Crystal & Space group & Case & Method & Remark & Result & lab value \\
\hline
TaNbN2 & P321 & - & DFT-PBEsol & - & length of lattice vector a 5.186 Å; c 5.789 Å; density ρ 11.15 g/cc; mean NN distance 2.075 Å; shortest Nb–neighbor distance in the first coordination shell 2.042 Å; largest Nb–ligand distance in the first coordination shell 2.159 Å & - \\
TiO2 & #227 & +0.75% equibiaxial strain in (001) & DFT-HSE06 & - & calculated band gap 4.99 eV & unstrained TiO2 (anatase, I41/amd): band gap = 3.2 eV (bulk value) \\
PtPd3Ge2Si2 & #6 & - & MACE-MPA-0 (machine-learned potential) & without LO-TO splitting & ω_max(Γ) 314 1/cm & - \\
In3Ge & Fm-3m & - & DFT (LDA) & doubtful: the k-mesh, or the interpolation on it, may be too coarse & average DOS within approximately ±0.2 eV of the Fermi level 0.378 states/eV per atom; average v_F 12.17 10⁵ m/s & - \\
MoW & #10 & +3% equibiaxial strain in (001) & DFT-PBEsol & - & average DOS within approximately ±0.2 eV of the Fermi level 0.554 states/eV per atom; energy relative to the unstrained structure 41.64 meV per atom; mean in-plane stress (negative in compression) 13.64 GPa & - \\
Ga3O4 & Fd-3m & -0.8% uniaxial strain along [001] & MACE-MPA-0 (machine-learned potential) & - & average volume per atom 11.3 Å^3/atom & - \\
PtSi & #225 & - & rVV10 & - & average volume per atom 16.7 Å^3/atom & PtSi (Pnma): volume = 14.79 Å³/atom (diffraction) \\
AlGa2In3Sb6 & #156 & - & PET-OMat-S+D3(BJ) (machine-learned potential) & - & elastic modulus C44 17.00 GPa; Poisson's ratio (Hill) 0.302; theoretical Vickers hardness (H_v, empirical model) 3.041 GPa; longitudinal acoustic velocity (polycrystalline average) 3.639 km/s; transverse elastic wave velocity in the polycrystal 1.936 km/s; Debye characteristic temperature from elastic data 202.9 K & - \\
KPb2PCl2 & P-6m2 & at 8 GPa & PET-MAD-S 1.6 (machine-learned potential) & - & average volume per atom 24.4 Å^3/atom & - \\
WHfN2 & #187 & +1.2% equibiaxial strain in (0001) & DFT-r2SCAN & - & average DOS within approximately ±0.2 eV of the Fermi level 0.279 states/eV per atom; average v_F 2.698 10⁵ m/s; energy relative to the unstrained structure 5.774 meV per atom; mean in-plane stress (negative in compression) 7.067 GPa & - \\
NaLiBa6N2 & P-6m2 & +2% biaxial strain in the (0001) plane & PW91 & - & average DOS within approximately ±0.2 eV of the Fermi level 0.750 states/eV per atom & - \\
GeSiN2O & #4 & +0.75% equibiaxial strain in (100) & DFT-PBE & - & largest Ge–ligand distance in the first coordination shell 1.854 Å; strain along the (100) plane normal -0.371 % & - \\